Computed values

tetragonal PdRh₂Y₄ (No. 122) / DFT (r2SCAN) / atomic volume 23 Å³/atom
monoclinic RhSiTi (No. 11) / DFT (r2SCAN) / atomic volume 14 Å³/atom
tetragonal Fe₁₂Ti (No. 139) / DFT (r2SCAN) / atomic volume 13 Å³/atom
orthorhombic AuNiPd₄ (No. 47) / DFT (r2SCAN) / atomic volume 15 Å³/atom
rhombohedral Br₄InLa (No. 166) / r²SCAN+rVV10 / atomic volume 34 Å³/atom
rhombohedral PS₃Sc₈Se₃ (No. 166) / DFT (r2SCAN) / atomic volume 20 Å³/atom
tetragonal AsCdOPr (No. 129) / DFT (r2SCAN) / atomic volume 21 Å³/atom
BaZn2 (C2/c) / DFT (r2SCAN) / atomic volume 26 Å³/atom
tetragonal BaS₃ (No. 113) / r²SCAN+rVV10 / atomic volume 25 Å³/atom; vs observed: BaS3 (P21212): volume = 24.16 Å³/atom (diffraction)
La3Zn2Ge (P-3m1) / DFT (r2SCAN) / atomic volume 27 Å³/atom
SiS2 (P21/c) / r²SCAN+rVV10 / atomic volume 24 Å³/atom; vs observed: SiS2 (I-42d): volume = 21.34 Å³/atom (diffraction)
tetragonal AgGa₂Rh₂ (No. 127) / DFT (r2SCAN) / atomic volume 15 Å³/atom